## InYSSe (R3m, No. 160)
DFT-HSE06 results
computed direct band gap: 2.435 eV

## TaCuO3 (C2/m, No. 12)
DFT-HSE06 results
computed bandgap energy: 2.98 eV
experiment: TaCuO3 (R-3c): band gap = 2.23 eV (powder, diffuse reflectance)

## monoclinic TaBiBa2O6, +2% uniaxial deformation along [001], cell otherwise fixed
DFT-PBEsol results
remark: without LO-TO splitting
highest Γ-point phonon frequency: 740 cm^-1

## Rb2Cs2OBr2 (I4/mmm, No. 139)
DFT-PBEsol results
elastic tensor component C44: 2.46 GPa
Poisson's ratio (Voigt–Reuss–Hill average): 0.313

## Cu2ScMg (P63/mmc, No. 194)
DFT-HSE06 results
density of states within about 0.2 eV of the Fermi energy: 0.515 states/eV per atom

## MgSO4 (I-4, No. 82)
RPA@r2SCAN results
formation energy from the elements: -2.07 eV/atom
experiment: MgSO4 (phase not stated): formation enthalpy = -1278 kJ/mol (298 K)

## ordered InP0.25As0.75 (Amm2, No. 38)
DFT-PBEsol results
formation energy from the elements: -0.19 eV/atom

## Ge4As7N (R3), on the lattice of Si4As7N
DFT-r2SCAN results
density of states within about 0.4 eV of the Fermi energy: 0.228 states/eV per atom

## Ti4TaAg3 (P4/mmm)
DFT-HSE06 results
bulk modulus B0: 122 GPa

## MgPb4S5 (R3m)
DFT (LDA) results
volume per atom: 30.4 Å³/atom

## ordered Cd0.25Hg0.25Zn0.5Te (P3m1, No. 156)
Stillinger-Weber (force field) results
elastic tensor component C44: 15.58 GPa
Poisson's ratio (Voigt–Reuss–Hill average): 0.326
vL (polycrystal): 3.395 km/s
speed of sound (shear waves, polycrystal): 1.724 km/s
ΘD (elastic): 183.2 K

## AuCo2Fe2Ti (Imm2, No. 44)
DFT-r2SCAN results
remark: doubtful
a-axis lattice constant: 4.812 angstrom
b: 4.823 angstrom
lattice parameter c: 6.753 angstrom
density ρ: 10.05 g/cm3
mean nearest-neighbor separation: 2.520 angstrom
shortest center-to-vertex distance in the Fe coordination polyhedron: 2.394 angstrom

## AgCs2F3 (Immm, No. 71)
DFT-r2SCAN results
CBM effective mass: 0.53 mₑ

## GaPd3Mg2 (P-3m1, No. 164), keeping the Mg2Pd3Sn lattice
DFT-HSE06 results
density of states within about 0.2 eV of the Fermi energy: 0.321 states/eV per atom

## AlGa3N3As (R3m, No. 160), keeping the Ga3AlN3P lattice
HLE17 results
remark: doubtful: the gap is so narrow that the bands may be crossed or inverted
computed bandgap energy: 0.07 eV

## Cr2WTi (Fm-3m, No. 225)
DFT-PBEsol results
density of states within about 0.2 eV of the Fermi energy: 1.012 states/eV per atom
Fermi-surface average of vF: 4.325 10⁵ m/s
GH: 72.39 GPa
isotropic Young's modulus in the Voigt–Reuss–Hill (VRH) scheme: 197.3 GPa
elastic tensor component C11: 393.1 GPa
elastic tensor component C12: 164.1 GPa